First-principles data

[DFT-PBEsol] perovskite BaO₃Sn: calculated E_gap = 0.29 eV [expt.: band gap = 3.1 eV (perovskite)]
[PET-MAD-S 1.6 (machine-learned potential)] In-Ga-Bi compound InGaBi₂ (#166): cell volume per atom = 28.4 Å^3/atom
[DFT-PBEsol] alpha-Ti (P63/mmc): D(E) averaged from about 0.4 eV below to about 0.4 eV above EF = 1.254 states/eV per atom
[revPBE+D3(BJ)] I₂La₂Te (#166), atomically thin sheet, 2-layer slab: D(E) averaged from about 0.2 eV below to about 0.2 eV above EF = 0.476 states/eV per atom
[DFT-r2SCAN] Ti2CN (P-3m1), (10-10) surface, 10.4 Å film: workfunction = 2.93 eV
[rev-vdW-DF2] BN (Fmm2), sheet, 2 layers: IP = 5.92 eV
[MACE-MPA-0 (machine-learned potential)] delafossite AgO₂Rh: E_f = -0.67 eV atom⁻¹
[DFT-PBEsol] Fe4SbAs3S4 (P1): E_f = -0.56 eV atom⁻¹
[DFT-PBEsol] tantalum oxide (Ta₂O₅) (#65), (010)-oriented surface, thickness t = 19.7 Å: electron affinity = 4.73 eV [expt.: Ta2O5 (phase not stated): electron affinity = 3.3 eV]
[DFT-r2SCAN] Pt2Bi3Sb (R-3), (0001) surface, 4.0 Å film: workfunction = 3.92 eV
[SevenNet-0+D3(BJ) (machine-learned potential)] hafnium zirconium titanium oxide (HfZrTi₂O₈) (#21): mixing energy relative to HfTiO₄ and ZrTiO₄ in the I4̄m2 structure = -0.075 meV/atom
[DFT-PBE] In3GaP2As2 (R3m), Se substituting for As (next to 3 Ga and 1 In), 1 in 8: calculated E_LUMO − E_HOMO = 0.000 eV
[DFT-PBE] Cu, (111) thin film, ~8 Å thick, outermost Cu replaced by Co: net magnetization = 0.79 μB/atom
[PBE0@PBE] MgZnO2 (Pmmm): calculated E_gap = 4.76 eV [expt.: MgZnO2 (alloy, P63mc): band gap = 4.5 eV (film)]
[PET-MAD-S 1.6+D3(BJ) (machine-learned potential)] GaGe₂Te₂Tl (#160): VRH shear modulus G = 17.66 GPa, Young's modulus (Voigt–Reuss–Hill average) = 44.47 GPa, C11 = 71.28 GPa, C12 = 22.79 GPa, C13 = 12.13 GPa, C33 = 47.97 GPa
[PET-MAD-S 1.6+D3(BJ) (machine-learned potential)] HfCl4 (P2/c): cell volume per atom = 27.2 Å^3/atom [expt.: volume = 27.35 Å³/atom (diffraction)]